Calculated properties

Calculations on Al3Ni5 (Cmmm) with GGA-PBEsol yield a DOS within ~0.2 eV of EF of 0.472 states/eV per atom.
Calculations on L10 NiFe (P4/mmm) with GGA-PBE yield a DOS within ~0.2 eV of EF of 0.632 states/eV per atom, a mean Fermi velocity ⟨vF⟩ of 4.603 10⁵ m/s, a spin polarization ratio near the Fermi energy of -45.12 % and a largest local spin magnetic moment μ_spin of 2.649 μB. Experimentally, NiFe (alloy, Fm-3m) has an ordered moment of 2.6 μB (for Fe, neutron diffuse scattering).
With rVV10, we obtain for CsCl-type RuSi (Pm-3m) (remark: doubtful) a DOS within ~0.2 eV of EF of 0.146 states/eV per atom.
With WC, we obtain for W2VNb (P2/m) (+2.4% uniaxial strain along [010]) a DOS within ~0.2 eV of EF of 0.796 states/eV per atom and a mean Fermi velocity ⟨vF⟩ of 4.783 10⁵ m/s.
With PBEsol+D3, we obtain for Zn2PF (P-6m2) (remark: doubtful) a DOS within ~0.2 eV of EF of 0.082 states/eV per atom.
Calculations on Zr6FeTe2 (P-62m) with rev-vdW-DF2 yield a DOS within ~0.2 eV of EF of 0.849 states/eV per atom.
With GGA-PBEsol, we obtain for TiSi (titanium monosilicide) (Cmmm) (+1% biaxial strain in the (010) plane) a DOS within ~0.2 eV of EF of 0.528 states/eV per atom, a mean Fermi velocity ⟨vF⟩ of 4.512 10⁵ m/s, a ΔE vs. the undeformed cell of 1.526 meV per atom and a mean in-plane normal stress in the tension-positive convention of 2.054 GPa.
With LDA, we obtain for Ni3Co3FeMn (R-3m) a DOS within ~0.2 eV of EF of 1.347 states/eV per atom, a spin polarization ratio near the Fermi energy of 0.36 % and a largest local spin magnetic moment μ_spin of 2.550 μB.